Calculated properties

Q: What does DFT (PBEsol) give for AuPdYMg [No. 216] (remark: without LO-TO splitting)?
A: The maximum zone-center phonon frequency (no LO-TO splitting) is 226 cm⁻¹.

Q: What does PET-OMat-S (machine-learned potential) give for BaAu2P4 [I4/mmm] (remark: without LO-TO splitting)?
A: The maximum zone-center phonon frequency (no LO-TO splitting) is 436 cm⁻¹.

Q: What does DFT (PBEsol) give for PbSn2Ca3S6 [No. 12] (remark: without LO-TO splitting)?
A: The maximum zone-center phonon frequency (no LO-TO splitting) is 232 cm⁻¹.

Task: estimate the DFT (r2SCAN) result for AlB2N2P [No. 119] (remark: without LO-TO splitting).
Answer: maximum zone-center phonon frequency (no LO-TO splitting) 957 cm⁻¹

Q: What does PET-MAD-S 1.6 (machine-learned potential) give for TiZr3Nb2N6 [P-6m2] (remark: without LO-TO splitting)?
A: The maximum zone-center phonon frequency (no LO-TO splitting) is 671 cm⁻¹.

Q: What does DFT (r2SCAN) give for Co3PtSi4 [No. 146] (remark: without LO-TO splitting)?
A: The maximum zone-center phonon frequency (no LO-TO splitting) is 407 cm⁻¹.

Q: What does PET-OMat-S (machine-learned potential) give for SnCoAg2S4 [No. 121] (remark: not the ground state; without LO-TO splitting)?
A: The maximum zone-center phonon frequency (no LO-TO splitting) is 292 cm⁻¹.

Q: What does DFT (r2SCAN) give for AuPd3 [No. 139] (-1.5% biaxial strain in the (100) plane) (remark: without LO-TO splitting)?
A: The maximum zone-center phonon frequency (no LO-TO splitting) is 206 cm⁻¹.

Task: estimate the DFT (r2SCAN) result for Al3P2As [No. 44] (-1.6% biaxial strain in the (001) plane) (remark: without LO-TO splitting).
Answer: maximum zone-center phonon frequency (no LO-TO splitting) 447 cm⁻¹

Task: estimate the DFT (PBEsol) result for TlTeS [No. 1] (+0.75% biaxial strain in the (001) plane) (remark: without LO-TO splitting).
Answer: maximum zone-center phonon frequency (no LO-TO splitting) 313 cm⁻¹

Task: estimate the DFT (PBEsol) result for CdAgSeF [No. 129] (remark: without LO-TO splitting).
Answer: maximum zone-center phonon frequency (no LO-TO splitting) 298 cm⁻¹

Q: What does PET-OMat-S (machine-learned potential) give for GaIr2Mo [No. 123] (remark: without LO-TO splitting)?
A: The maximum zone-center phonon frequency (no LO-TO splitting) is 260 cm⁻¹.

Task: estimate the PBE0-1/3 result for ZrNiF6 [No. 225] (-0.75% biaxial strain in the (001) plane) (remark: without LO-TO splitting).
Answer: maximum zone-center phonon frequency (no LO-TO splitting) 692 cm⁻¹

Q: What does DFT (PBEsol) give for Ti2CoAl [F-43m] (remark: without LO-TO splitting)?
A: The maximum zone-center phonon frequency (no LO-TO splitting) is 342 cm⁻¹.

Task: estimate the PET-OMat-S (machine-learned potential) result for SnAuSb [No. 216] (remark: without LO-TO splitting).
Answer: maximum zone-center phonon frequency (no LO-TO splitting) 90 cm⁻¹

Task: estimate the DFT (r2SCAN) result for In4CdSb4S [No. 160] (remark: without LO-TO splitting).
Answer: maximum zone-center phonon frequency (no LO-TO splitting) 293 cm⁻¹

Q: What does PET-OMat-S (machine-learned potential) give for MoTiCAs [No. 187] (remark: without LO-TO splitting)?
A: The maximum zone-center phonon frequency (no LO-TO splitting) is 615 cm⁻¹.

Task: estimate the PET-OMat-S (machine-learned potential) result for RhMoNbTa [No. 99] (remark: without LO-TO splitting).
Answer: maximum zone-center phonon frequency (no LO-TO splitting) 246 cm⁻¹

Q: What does PET-OMAD-S (machine-learned potential) give for MgHgTe2 [P3m1] (remark: without LO-TO splitting)?
A: The maximum zone-center phonon frequency (no LO-TO splitting) is 240 cm⁻¹.

Task: estimate the rVV10 result for AsS2 [C2/m] (on the lattice of SbS2) (remark: without LO-TO splitting).
Answer: maximum zone-center phonon frequency (no LO-TO splitting) 444 cm⁻¹

Q: What does DFT (PBEsol) give for Rb3BAs2 [No. 15] (remark: without LO-TO splitting)?
A: The maximum zone-center phonon frequency (no LO-TO splitting) is 973 cm⁻¹.

Q: What does hybrid DFT (HSE06) give for AlTiIrTa [No. 216] (remark: not the ground state; without LO-TO splitting)?
A: The maximum zone-center phonon frequency (no LO-TO splitting) is 322 cm⁻¹.

Q: What does GFN1-xTB (tight binding) give for B4PAs2Sb [Pmm2] (remark: without LO-TO splitting)?
A: The maximum zone-center phonon frequency (no LO-TO splitting) is 744 cm⁻¹.

Q: What does DFT (PBEsol) give for ScYO2S [No. 99] (remark: without LO-TO splitting)?
A: The maximum zone-center phonon frequency (no LO-TO splitting) is 571 cm⁻¹.

Task: estimate the PET-OMat-S+D3(BJ) (machine-learned potential) result for ZnCd3Se4 [No. 160] (remark: without LO-TO splitting).
Answer: maximum zone-center phonon frequency (no LO-TO splitting) 221 cm⁻¹

Q: What does DFT (PBEsol) give for B1 HfN (+1.8% shear strain between [001] and [110]) (remark: without LO-TO splitting)?
A: The maximum zone-center phonon frequency (no LO-TO splitting) is 512 cm⁻¹.

Task: estimate the DFT (PBEsol) result for MoV4 [No. 166] (remark: without LO-TO splitting).
Answer: maximum zone-center phonon frequency (no LO-TO splitting) 267 cm⁻¹

Task: estimate the DFT (PBEsol) result for Fe4Pt5 [I4/mmm] (remark: without LO-TO splitting).
Answer: maximum zone-center phonon frequency (no LO-TO splitting) 232 cm⁻¹

Task: estimate the DFT (PBEsol) result for In3GaAs4 [No. 10] (at 6 GPa) (remark: without LO-TO splitting).
Answer: maximum zone-center phonon frequency (no LO-TO splitting) 218 cm⁻¹

Q: What does DFT (r2SCAN) give for Lu2CN2O2 [No. 194] (remark: without LO-TO splitting)?
A: The maximum zone-center phonon frequency (no LO-TO splitting) is 2264 cm⁻¹.

Task: estimate the DFT (r2SCAN) result for SnSrO3 [No. 63] (+0.8% uniaxial strain along [100]) (remark: without LO-TO splitting).
Answer: maximum zone-center phonon frequency (no LO-TO splitting) 678 cm⁻¹

In experiments on unstrained SiC (3-layer polytype, F-43m), the highest zone-centre phonon is 795 cm⁻¹ (Raman).
Task: estimate the hybrid DFT (HSE06) result for 27R-SiC (-3% uniaxial strain along [1-100]) (remark: without LO-TO splitting).
Answer: maximum zone-center phonon frequency (no LO-TO splitting) 992 cm⁻¹